Computed values

compound, symmetry, system, method, result, experimental value
TlCl2Br, Cm, external pressure of 3 GPa, HSE06+D3, lattice parameter a 6.472 angstrom; cell length b 11.21 angstrom; c 6.161 angstrom; volumetric mass density 5.622 g/cm3; ⟨dNN⟩ 2.598 angstrom; shortest Tl–neighbor distance in the first coordination shell 2.561 angstrom, -
tin monosulfide (SnS), Pnma, +2.4% uniaxial deformation along [001], PBEsol, lattice parameter a 11.05 angstrom; cell length b 3.953 angstrom; c 4.323 angstrom; volumetric mass density 5.300 g/cm3; ⟨dNN⟩ 2.635 angstrom; shortest S–neighbor distance in the first coordination shell 2.635 angstrom, "SnS (Pnma): a = 11.188, b = 3.977, c = 4.318 Å (295 K, powder XRD, on the paper's own axes); unstrained SnS (Pnma): density 5.27 g/cm³"
Mg2ScPd2, C2/m, -, r2SCAN, lattice parameter a 7.907 angstrom; cell length b 4.569 angstrom; c 5.533 angstrom; volumetric mass density 5.780 g/cm3; ⟨dNN⟩ 2.756 angstrom; conventional-cell β 118.2 °, -
ordered Sn0.25Ge0.75S0.5Se0.5, R3m, external pressure of 6 GPa, PBEsol, lattice parameter a 3.812 angstrom; c 37.66 angstrom; volumetric mass density 5.871 g/cm3; ⟨dNN⟩ 2.658 angstrom; shortest Sn–neighbor distance in the first coordination shell 2.747 angstrom; largest Sn–ligand distance in the first coordination shell 2.747 angstrom, -
InAlS3, R3c, -1.5% uniaxial deformation along [0001], r2SCAN, lattice parameter a 6.345 angstrom; c 16.66 angstrom; volumetric mass density 4.081 g/cm3; ⟨dNN⟩ 2.422 angstrom; shortest Al–neighbor distance in the first coordination shell 2.394 angstrom; largest Al–ligand distance in the first coordination shell 2.493 angstrom, -
Au2Cu2SnSb, I4mm, +1% biaxial strain in the (001) plane, r2SCAN, lattice parameter a 4.253 angstrom; c 12.35 angstrom; volumetric mass density 11.32 g/cm3; ⟨dNN⟩ 2.685 angstrom; shortest Sb–neighbor distance in the first coordination shell 2.777 angstrom; largest Sb–ligand distance in the first coordination shell 3.015 angstrom, -
In4BSb5, Imm2, -, r2SCAN, lattice parameter a 4.426 angstrom; cell length b 22.32 angstrom; c 6.325 angstrom; volumetric mass density 5.736 g/cm3; ⟨dNN⟩ 2.621 angstrom; shortest In–neighbor distance in the first coordination shell 2.793 angstrom, -
manganese aluminum boride MAB phase, -, biaxially strained by +3% in the (001) plane, r2SCAN, lattice parameter a 2.954 angstrom; cell length b 11.37 angstrom; c 2.775 angstrom; volumetric mass density 5.645 g/cm3; ⟨dNN⟩ 2.033 angstrom; shortest B–neighbor distance in the first coordination shell 1.784 angstrom, "Mn2AlB2 (Cmmm): a = 2.921, b = 11.071, c = 2.897 Å (single crystal, 296 K, single-crystal X-ray diffraction, on the paper's own axes)"